DFT results

Within r2SCAN, Ca5Rh2Hg (space group I4/mcm) is found to have a volume of 27.0 Å³ per atom. příbramite (CuSbSe2) was studied in r2SCAN+D4, where its volume equals 23.6 Å³ per atom. NaLiTe (space group P4/nmm) was studied in r2SCAN+rVV10, where its volume equals 24.6 Å³ per atom. In the lab, NaLiTe (Pnma) shows a volume of 25.07 Å³/atom (diffraction). BaCu3O4 (space group Cmmm) was studied in r2SCAN, where its volume equals 14.9 Å³ per atom. As measured, it has a volume of 14.97 Å³/atom (diffraction). NaCu9Si3 (space group C2/m) was studied in r2SCAN, where its volume equals 12.7 Å³ per atom. Within HSE06, Cu2In2SeS3 (space group C2) is found to have a volume of 22.3 Å³ per atom. Ti2Ga2Al (space group P4/m) was studied in r2SCAN, where its volume equals 15.5 Å³ per atom. Within r2SCAN, AgTi8O12(SO4)7 (space group P1) is found to have a volume of 13.3 Å³ per atom. LaPa2O6 (space group P-3m1) was studied in HSE06, where its volume equals 13.9 Å³ per atom. Sr5Mo2N7 (space group P-1) was studied in r2SCAN+rVV10, where its volume equals 17.6 Å³ per atom. Measurements on Sr5Mo2N7 (P-1) find a volume of 17.53 Å³/atom (diffraction). PtTe (space group P4_2/m) was studied in r2SCAN+rVV10, where its volume equals 23.8 Å³ per atom. In experiments on PtTe (P63/mmc), the volume is 19.93 Å³/atom (diffraction). RaSr3Ca4Co4(PO4)8 (space group P1) was studied in r2SCAN+U, where its volume equals 12.9 Å³ per atom. Within HSE06, Y16GeC7S8 (space group P-1) is found to have a volume of 19.5 Å³ per atom. Within r2SCAN, ScZr3N (space group Pm-3m) is found to have a volume of 19.1 Å³ per atom. Within HSE06, In6MoO12 (space group R-3) is found to have a volume of 12.2 Å³ per atom. Within r2SCAN, NbMo3 (space group Fm-3m) is found to have a volume of 16.1 Å³ per atom. Hf3Ru4In (space group R-3m) was studied in r2SCAN, where its volume equals 16.7 Å³ per atom. Within r2SCAN+rVV10, Nb2MoO6 (space group P42/mnm) is found to have a volume of 11.6 Å³ per atom. SrTiN2 (space group P4/nmm) was studied in HSE06, where its volume equals 14.4 Å³ per atom. Sc3Pd2Hg3 (space group P-62m) was studied in r2SCAN, where its volume equals 19.8 Å³ per atom. ZrSn2O6 (space group P-31m) was studied in r2SCAN, where its volume equals 12.2 Å³ per atom. Ca2CdSb2 (space group Pnma) was studied in r2SCAN, where its volume equals 30.0 Å³ per atom. When Ca2CdSb2 (Pnma) is measured, the volume is 29.25 Å³/atom (120 K, diffraction). Within r2SCAN, orthorhombic LaScO3 (space group Pnma) is found to have a volume of 13.3 Å³ per atom. Experimentally, it has a volume of 13.31 Å³/atom (diffraction). LaCu4 (space group I-4m2) was studied in PBEsol, where its volume equals 16.1 Å³ per atom. When it is measured, the volume is 16.92 Å³/atom (diffraction).